## tetragonal Ta$_{2}$Se$_{8}$I (space group I422, No. 97), +1.6% biaxial strain in the (001) plane
DFT-PBEsol results
volume: 27.1 Å^3/atom

## rhombohedral PtMgSr$_{3}$O$_{6}$ (space group R$\bar{3}$c, No. 167)
DFT-PBE results
volume: 14.0 Å^3/atom
lab value: volume = 13.56 Å³/atom (293 K, diffraction)

## monoclinic W$_{7}$Ta (space group C2/m, No. 12), -2.25% biaxial strain in the (001) plane
DFT-PBE results
volume: 15.8 Å^3/atom

## Sc2O3 (space group Pbcn)
DFT-PBE results
volume: 11.6 Å^3/atom
lab value: Sc2O3 (Ia-3): volume = 11.89 Å³/atom (296 K, diffraction)

## trigonal AlCoNi$_{2}$ (space group P3m1, No. 156), at 2.5 GPa
PET-OMat-S (machine-learned potential) results
volume: 11.4 Å^3/atom

## tetragonal PbMnCu$_{2}$S$_{4}$ (space group I$\bar{4}$2m, No. 121)
DFT-PBE results
volume: 21.7 Å^3/atom

## cubic Sn$_{2}$PbBaO$_{6}$ (space group Fm$\bar{3}$m, No. 225)
DFT-PBE results
volume: 14.4 Å^3/atom

## tetragonal Au$_{2}$LiSb$_{2}$ (space group I4/mmm, No. 139), at 2 GPa
DFT-PBE results
remark: doubtful
volume: 24.2 Å^3/atom

## cubic CuCs$_{2}$F$_{6}$ (space group Fm$\bar{3}$m, No. 225), -2% uniaxial strain along [111]
MACE-MPA-0 (machine-learned potential) results
volume: 22.9 Å^3/atom
lab value: unstrained CuCs2F6 (Fm-3m): volume = 19.41 Å³/atom (diffraction)

## Ti (space group Im-3m)
CHGNet 0.3.0 (machine-learned potential) results
volume: 17.5 Å^3/atom
lab value: volume = 17.68 Å³/atom (298 K, diffraction)

## L12 Ni$_{3}$Pt
EAM (force field) results
volume: 11.4 Å^3/atom

## Au4Ag (space group C2/m), +1.5% uniaxial strain along [010]
EAM (force field) results
volume: 16.9 Å^3/atom

## cubic Ga$_{3}$SbN$_{4}$ (space group P$\bar{4}$3m, No. 215)
PET-MAD-S 1.6 (machine-learned potential) results
volume: 13.0 Å^3/atom

## monoclinic ordered ZnIn$_{0.5}$Al$_{1.5}$O$_{4}$ (space group Cm, No. 8), -1% uniaxial strain along [100]
DFT-PBE results
volume: 10.8 Å^3/atom

## trigonal ordered HgS$_{0.5}$Se$_{0.5}$ (space group P3m1, No. 156)
PET-OMat-S (machine-learned potential) results
volume: 28.9 Å^3/atom

## tetragonal In$_{4}$Ag$_{3}$ (space group I4/mmm, No. 139), +1.5% uniaxial strain along [001]
DFT-r2SCAN results
volume: 22.0 Å^3/atom